1. beryllium sulfate in I-4: PBEsol bulk modulus B 32 GPa
2. TaRu2Al in P4/mmm: MACE-MPA-0 (machine-learned potential) (remark: without LO-TO splitting) highest Γ-point phonon frequency 352 1/cm
3. ScGaN2 in R-3m: PBEsol formation energy -1.10 eV atom⁻¹
4. Cu2O in Pn-3m: PBEsol (remark: doubtful) static k value 10.6; vs expt.: static permittivity = 7.11
5. hcp magnesium in P6_3/mmc: r2SCAN electrical resistivity at 300 K 4.2 uOhm cm; vs expt.: resistivity = 4.35 μΩ cm (hcp, 293 K)
6. D022 TiAl3 in I4/mmm: PET-OMAD-S (machine-learned potential) C44 89.55 GPa, ν_H 0.177, aggregate compressional wave velocity V_P 7.835 km s⁻¹, v_t (polycrystal) 4.909 km s⁻¹, Debye temperature from elastic constants 644.2 K; vs expt.: C44 = 92 GPa (tetragonal, single crystal), Poisson's ratio = 0.18, Debye temperature = 681 K (single crystal, 295 K, from elastic constants, ultrasonic velocities)
7. NbRh2Al in P4/mmm: PBEsol mean atomic volume 14.2 Å^3/atom
8. YGa6 in Pm-3m: LDA mean atomic volume 27.8 Å^3/atom; vs expt.: YGa6 (P4/nbm): volume = 19.07 Å³/atom (diffraction)